HSE06 hybrid DFT run on CrCdGaF6 (P312) finished: calculated VBM–CBM gap = 4.7 eV
PBE0 run on Zn2HgMgTe4 (No. 156) finished: calculated VBM–CBM gap = 2.0 eV
MGGAC run on BaGa2Te4 (P4/nbm) finished: calculated minimum direct energy gap = 1.438 eV
r2SCAN meta-GGA run on As2O3 (No. 159), at 10 GPa (remark: without LO-TO splitting) finished: highest optical phonon frequency at Γ = 763 1/cm [measured: As2O3 (P21/c) at ambient pressure: highest zone-centre phonon = 814 cm⁻¹ (Raman)]
SOGGA run on InSc2Zr (P4/mmm) finished: N(E) within ~0.2 eV of EF = 0.950 states/eV per atom, average Fermi velocity = 2.837 10⁵ m/s
HSE06 hybrid DFT run on Al2In2P3As (No. 160) finished: calculated VBM–CBM gap = 1.6 eV
r2SCAN meta-GGA run on cinnabar-phase CdTe (remark: without LO-TO splitting) finished: highest optical phonon frequency at Γ = 160 1/cm [measured: CdTe (F-43m): highest zone-centre phonon = 141 cm⁻¹ (Raman scattering)]
r2SCAN+D3(BJ) run on Sb2S (No. 129) (remark: without LO-TO splitting) finished: highest optical phonon frequency at Γ = 222 1/cm